Calculated properties

titanium tungsten silicide TiWSi₄ in Amm2
functional: PET-MAD-S 1.6 (machine-learned potential)
average volume per atom: 13.8 Å^3/atom

HgCu₄S₃Se₂ in Cm
functional: MACE-MPA-0 (machine-learned potential)
average volume per atom: 20.6 Å^3/atom

Ti₄CN₃ in Cmmm, under biaxial strain of -1% in the (001) plane
functional: CHGNet 0.3.0 (machine-learned potential)
average volume per atom: 9.6 Å^3/atom

LaCu2 in P6/mmm
functional: PET-MAD-S 1.6 (machine-learned potential)
average volume per atom: 20.4 Å^3/atom
lab value: volume 20.76 Å³/atom (diffraction)